Simulation summary

r2SCAN gives FeMn in #221 a net magnetization of 3.17 μ_B/atom.
M08-SO gives FeNaO₆I in #149 (at 5 GPa) a net magnetization of 0.22 μ_B/atom.
SevenNet-0 (machine-learned potential) gives Cu2NiMoO6 in R3 (remark: without LO-TO splitting) a top zone-centre optical mode of 688 cm-1.
PBEsol gives Pb₂Ba₃Si₂ in #71 a density of states N(E) averaged over approximately E_F ± 0.2 eV of 0.731 states/eV per atom.
LDA gives GeSSe in #3 a computed band gap of 0.00 eV.
TM predicts that C10H8I2N2Pt in C2/c (at 6 GPa) (remark: doubtful) has an electron effective mass m* of 2.46 m_e.
PBEsol+DMFT gives Fe3CoPdNi in P3m1 a long-time d-shell moment in the paramagnet (maximum over sites) of 2.378 μ_B and a maximum short-time (τ = 0) d-shell moment of 2.652 μ_B.
PET-OMat-S+D3(BJ) (machine-learned potential) predicts that C10H16N4O4 in P21/c (at 3 GPa) has a V/N of 8.2 Å³ per atom. Experiment gives C10H16N4O4 (P21/c) at ambient pressure a volume of 9.21 Å³/atom (150 K, diffraction).
r2SCAN predicts that CaBa₂As₂ in #72 has an electron effective mass m* of 0.35 m_e.
r2SCAN gives Pd₆RhCr in #123 (under biaxial strain of -1% in the (110) plane) (remark: doubtful) a V/N of 14.6 Å³ per atom.
LDA predicts that L12 GaPt₃ (+6.75% [110]/[001] shear strain) has a density of states N(E) averaged over approximately E_F ± 0.2 eV of 0.641 states/eV per atom, an average v_F of 3.539 10⁵ m/s, a strain energy of 24.11 meV per atom and a tangential stress of 7.825 GPa.
PBEsol predicts that Ni₉Ir₂Cr in #123 has a V/N of 11.1 Å³ per atom.
MS2 gives CdSrK₂Sb₂ in #115 an electron effective mass m* of 0.12 m_e.
PBEsol gives CuPt₅ in #65 a R(589 nm) of 75.50 %, a RI at 589 nm of 2.099, an imaginary refractive index (589 nm) of 4.967, a RI at 193 nm of 1.501 and an imaginary refractive index (193 nm) of 1.284.
OFR2 gives Cu₅Ni₂Al in #12 a density of states N(E) averaged over approximately E_F ± 0.2 eV of 0.404 states/eV per atom.
HSEsol predicts that an atomically thin sheet of ScGeBiTe₄ (+1.5% in-plane biaxial strain) (remark: doubtful) has a CBM depth below vacuum of 5.13 eV.
HSE06 gives Ni₂UP₂ in #139 (+0.75% axial strain in the [110] direction) a density of states N(E) averaged over approximately E_F ± 0.2 eV of 0.308 states/eV per atom, a degree of spin polarisation around E_F of 17.78 % and a highest spin moment of any atom of 2.025 μ_B.
HSE06 gives AlZnAg₂Sc₄ in #166 (remark: doubtful: differences from other cells or methods may come from unequal k-meshes, smearings or other settings) an elastic modulus C44 of 32.39 GPa.
vdW-DF-C09 gives manganese(III) oxide (Mn₂O₃) in #148 a density of states N(E) averaged over approximately E_F ± 0.2 eV of 0.618 states/eV per atom and a highest spin moment of any atom of 2.327 μ_B. Experiment gives Mn2O3 (Pbca) an ordered moment of 3.5 μB (for Mn, 2 K, neutron powder diffraction).
GAM gives Sc₂RuBi₃O₉ in #164 a computed band gap of 0.00 eV.
r2SCAN predicts that Mn2CoSi3 in Cmmm (+1.5% uniaxial strain along [100]) has a V/N of 13.5 Å³ per atom.
PBEsol predicts that Ir₆MnTi in #187 has a lowest zone-centre optic mode frequency (negative when imaginary) of 91.02 cm-1.
PET-MAD-S 1.6 (machine-learned potential) predicts that Ga₂BiAg₃Se₆ in #82 has a lowest zone-centre optic mode frequency (negative when imaginary) of -27.14 cm-1.
r²SCAN+D3(BJ)-ATM gives SnGaMg₅Ca in #15 a computed band gap of 0.00 eV.